Task: estimate the HSE06 result for a Br-for-S substitution (site 2 of 3) in MgCu2SiS4 [No. 31] (1 in 16).
Answer: a-axis lattice constant 7.560 Å, unit-cell parameter b 6.476 Å, unit-cell parameter c 6.352 Å, average distance from the dopant site to its 4 nearest neighbors 2.615 Å and ΔV_atom/V_atom 2.449 %

Task: estimate the r2SCAN result for a neutral Pt vacancy (site 3 of 4) in MoPt9In2 [No. 123] (24-atom cell).
Answer: density of states N(E) averaged over approximately EF ± 0.4 eV 0.604 states/eV per atom

Task: estimate the r2SCAN+D3(BJ) result for a 2D slab of BSe (boron monoselenide) [No. 164] (1 layer).
Answer: directionally averaged hole effective mass (harmonic mean) 4.726 m₀

Q: What does PBEsol give for AuSn5Sb4 [No. 139]?
A: The lowest optical-branch frequency at the BZ center (negative for an imaginary mode) is 15.97 cm⁻¹.

Task: estimate the MACE-MPA-0 (machine-learned potential) result for Mo substituting for Pd in VPd3 [Pm-3m] (1 in 24).
Answer: substitution energy E_sub 0.53 eV

Q: What does HSE06 give for ordered TiSnS2.5Se1.5 [No. 8]?
A: The theoretical largest Eg near the Fermi energy is 0.567 eV and the theoretical E_gap (HOMO-LUMO) is 0.567 eV.

Q: What does MACE-MPA-0 (machine-learned potential) give for Sc3Zr [Pmmn]?
A: The cell volume per atom is 23.4 Å3/atom.

Q: What does r2SCAN give for IrRh8(001) surface [No. 139] (5.7 Å film)?
A: The theoretical bandgap is 0.00 eV.

Task: estimate the HSE06 result for Ta3W4Cr(110) surface [No. 123] (8.9 Å film).
Answer: work function Φ 4.86 eV

Q: What does PET-OMAD-S (machine-learned potential) give for RhPt2Al3 [No. 123]?
A: The lowest optical-branch frequency at the BZ center (negative for an imaginary mode) is 56.26 cm⁻¹.

Q: What does r2SCAN+D3(BJ) give for Ca2CdO3(001) surface [No. 71] (5.0 Å film)?
A: The VBM depth below vacuum is 3.02 eV.

Task: estimate the r2SCAN result for In3Al3P2As4 [C222].
Answer: ΔEf -0.52 eV/atom

Q: What does PBEsol give for Co6Pd2FeNi [No. 38]?
A: The density of states N(E) averaged over approximately EF ± 0.4 eV is 1.001 states/eV per atom, the spin polarization near the Fermi level is -53.98 %, the highest spin moment of any atom is 2.751 Bohr magnetons and the enthalpy of mixing ΔH_mix from the Cmcm end members Co3PdNi and Co3PdFe is 0.985 meV per atom.

Q: What does PBEsol give for ordered Cd0.5Zn0.5S0.75Te0.25 [No. 160]?
A: The theoretical E_gap (HOMO-LUMO) is 0.000 eV.

Task: estimate the SevenNet-0 (machine-learned potential) result for HoIn3 [No. 221].
Answer: ΔEf -0.41 eV/atom

Q: What does LDA give for Fe3GeTe2 [P63/mmc]?
A: The density of states N(E) averaged over approximately EF ± 0.4 eV is 0.924 states/eV per atom, the spin polarization near the Fermi level is -25.78 % and the highest spin moment of any atom is 2.239 Bohr magnetons.
In the lab, it shows an ordered moment of 1.625 μB (for Fe, saturation moment per Fe at 0 K).